First-principles data

antifluorite lithium telluride, under biaxial strain of -0.5% in the (001) plane | r²SCAN+D3(BJ) | lowest zone-centre optic mode frequency (negative when imaginary) 269.8 cm-1 | average high-frequency dielectric constant 4.614 | n_avg (long-wavelength limit, mean over directions) 2.148 | birefringence (n_e − n_o) 0.004
InPbS3 (P-31m) | rVV10 (remark: without LO-TO splitting) | maximum zone-center phonon frequency (no LO-TO splitting) 286 cm-1
Cu2ZnSiS4 (Pc), +1.5% biaxial strain in the (001) plane | AM05 | calculated min. direct gap 1.619 eV [expt.: unstrained Cu2ZnSiS4 (wurtz-stannite, Pmn21): smallest direct gap 3.32 eV (300 K)]
Ta-Pd compound TaPd₂ (Immm, no. 71), under biaxial strain of +2.4% in the (001) plane | PBEsol | mean atomic volume 16 A^3/atom [expt.: unstrained TaPd2 (Immm): volume 15.36 Å³/atom (diffraction)]
copper scandium chloride (CuScCl₄) (I4̄, no. 82) | PBEsol | elastic tensor component C33 13.96 GPa | elastic tensor component C44 6.70 GPa | isotropic aggregate V_P 2.115 km/s | speed of sound (shear waves, polycrystal) 1.306 km/s | θ_D from elastic constants 144.0 K
Pd-Ni-Al compound PdNi₂Al (P4/mmm, no. 123), at a pressure of 7.5 GPa | r²SCAN | magnetic moment 0.2 μ_B/atom
Ca₂SnO₄ (calcium orthostannate) (Pbam, no. 55), under biaxial strain of +1.5% in the (001) plane | PBEsol (remark: without LO-TO splitting) | maximum zone-center phonon frequency (no LO-TO splitting) 585 cm-1
GeTe₂ (germanium ditelluride) (P3₁21, no. 152) | PBEsol | lowest zone-centre optic mode frequency (negative when imaginary) -31.40 cm-1
In₃Al₃As₄Sb₂ (Cm, no. 8) | PBEsol | shear modulus (VRH average) 27.85 GPa | Hill-averaged Young's modulus 71.76 GPa | Poisson's ratio (Hill) 0.288 | hardness (Vickers, empirical estimate) 4.205 GPa | isotropic aggregate V_P 4.377 km/s | speed of sound (shear waves, polycrystal) 2.387 km/s
Y-Au-Ga compound Y₂Au₂Ga (Cmmm, no. 65) | MACE-MPA-0 (machine-learned potential) | lowest zone-centre optic mode frequency (negative when imaginary) 55.95 cm-1
Bi2O2S (P-3m1) | r²SCAN (remark: without LO-TO splitting) | maximum zone-center phonon frequency (no LO-TO splitting) 389 cm-1
Cd₃Zn₃S₂Se₄ (Cm, no. 8) | PBEsol | conduction-band effective mass 0.09 m0
C₉Si (R3m, no. 160) | r²SCAN | E_f 0.3 eV/atom
Sr2Ge (Fm-3m) | LDA | mean atomic volume 35 A^3/atom [expt.: Sr2Ge (Pnma): volume 33.67 Å³/atom (diffraction)]
Sn₃S₂Se₄ (Cm, no. 8), under biaxial strain of +1.5% in the (001) plane, other dimensions fixed | r²SCAN+D3(BJ) (remark: without LO-TO splitting) | maximum zone-center phonon frequency (no LO-TO splitting) 302 cm-1
MgMnNi4Au2N2 (I4/mmm), -3% biaxial strain in the (100) plane, other dimensions held | MACE-MPA-0 (machine-learned potential) (remark: not the ground state; without LO-TO splitting) | maximum zone-center phonon frequency (no LO-TO splitting) 618 cm-1
Y-In compound Y₃In (P4/mmm, no. 123) | rMS-RPBEl | E_f -0.3 eV/atom
Rh-Cu compound RhCu₃ (I4/mmm, no. 139) | HSE12s | calculated band gap 0.0 eV
Sc₂BiAsO₆ (R3m, no. 160) | HSE06 | calculated band gap 4.9 eV
Ti-Ni-In compound TiNiIn (P6₃/mmc, no. 194) | HSE06 | E_f -0.3 eV/atom
VTaNbC3 (Imm2) | PBEsol | mean atomic volume 10 A^3/atom
hafnium molybdenum nickel silicide (HfMoNiSi₂) (I4̄m2, no. 119) | PBEsol | mean atomic volume 15 A^3/atom
CsLuSe2 (P-3m1) | LDA | mean atomic volume 29 A^3/atom
LiAgMgSiSe₃Te (P1, no. 1) | r²SCAN | E_f -0.8 eV/atom
ordered Al₀.₅Ga₁.₅S₃ (P1, no. 1) | PET-OMAD-S (machine-learned potential) (remark: without LO-TO splitting) | maximum zone-center phonon frequency (no LO-TO splitting) 485 cm-1
gold silicide (Au₄Si) (Im3̄m, no. 229) | r²SCAN | unit-cell edge length a 5.784 Å | calculated density 14.00 g/cm^3 | average nearest-neighbor distance 2.505 Å
RbSnInBr₄Cl₂ (C2, no. 5), under biaxial strain of -1.6% in the (001) plane | PBEsol (remark: without LO-TO splitting) | maximum zone-center phonon frequency (no LO-TO splitting) 234 cm-1
NbVW (P-3m1) | r²SCAN+SOC | mean atomic volume 16 A^3/atom
tin bismuth telluride (Sn₂Bi₂Te₅) (P3̄m1, no. 164) | LDA | mean atomic volume 32 A^3/atom
copper silver aluminum selenide (CuAgAl₂Se₄) (I4̄, no. 82) | LDA | mean atomic volume 22 A^3/atom
ordered La₂Se₁.₅S₁.₅ (Pmc2₁, no. 26) | HSE06 | unit-cell edge length a 4.209 Å | lattice parameter b 16.36 Å | unit-cell parameter c 7.735 Å | calculated density 5.541 g/cm^3 | average nearest-neighbor distance 2.941 Å
Al₂BP₂As (P3m1, no. 156) | WC | calculated band gap 0.9 eV